Computed values

* tetragonal Sr2TiHfO6 (P4/mmm, tetragonal): LDA (remark: doubtful: it includes the strain energy of another functional's geometry) E_form -3.63 eV per atom
* GeSiO4 (Cmmm), +2.4% uniaxial strain along [001], other dimensions held: MACE-MPA-0 (machine-learned potential) (remark: without LO-TO splitting) maximum zone-center phonon frequency (no LO-TO splitting) 835 1/cm
* trigonal Cd2HgZn3Te6 (P3m1, trigonal), P3m1 configuration, 20% heteroatomic pairs: MACE-MPA-0 (machine-learned potential) average volume per atom 33.2 Å³ per atom
* hexagonal HfTaWC (P-6m2, hexagonal): r2SCAN mean density of states in a window of roughly ±0.2 eV centred on E_F 0.778 states/eV per atom
* anatase TiO2: GFN1-xTB (tight binding) incompressibility 126 GPa; vs experiment: bulk modulus = 190 GPa (anatase, 298 K, isothermal)
* B2 FeAl, -1% isotropic strain within the (110) plane: PBE calculated E_gap 0.00 eV; vs experiment: unstrained FeAl (Pm-3m): band gap = 0 eV (metallic, no gap)
* TiAl (P-6m2), at 4 GPa: PBEsol average volume per atom 15.6 Å³ per atom
* rhombohedral BiSbSeTe2 (R3m, rhombohedral), -0.75% isotropic strain within the (0001) plane: LDA (remark: doubtful: the gap is so narrow that the bands may be crossed or inverted) calculated smallest direct gap 0.137 eV
* trigonal SiGe7 (P3m1, trigonal): PET-OMAD-S (machine-learned potential) average volume per atom 22.4 Å³ per atom
* Pb2SSe (P4/mmm): PBE mass per unit volume 7.616 g/cm^3, mean NN distance 3.056 Å, lattice constant a 4.321 Å, c-axis length 6.135 Å, shortest interatomic distance involving Pb 3.056 Å
* Sr2ZrTiO6 (Pmm2), at 6 GPa: r2SCAN electron effective mass m* 1.23 m_0
* trigonal Sn3SSe5 (P3m1, trigonal): PBE0 calculated E_gap 1.87 eV; vs experiment: Sn3SSe5 (alloy, P-3m1): optical gap = 1.41 eV (300 K, piezoreflectance)
* rutile RuO2: LDA mean density of states in a window of roughly ±0.2 eV centred on E_F 0.550 states/eV per atom
* zinc-blende InAs (F-43m), +0.75% uniaxial strain along [111]: PBE0 calculated E_gap 0.35 eV; vs experiment: unstrained InAs (sphalerite, F-43m): band gap = 0.36 eV (at Γ)
* orthorhombic Ba2TiPbO6 (Amm2, orthorhombic), +3.6% isotropic strain within the (100) plane: PBE electron effective mass m* 0.67 m_0
* cubic LaO (Fm-3m, cubic), constrained to the SmO lattice: PET-OMat-S (machine-learned potential) incompressibility 184 GPa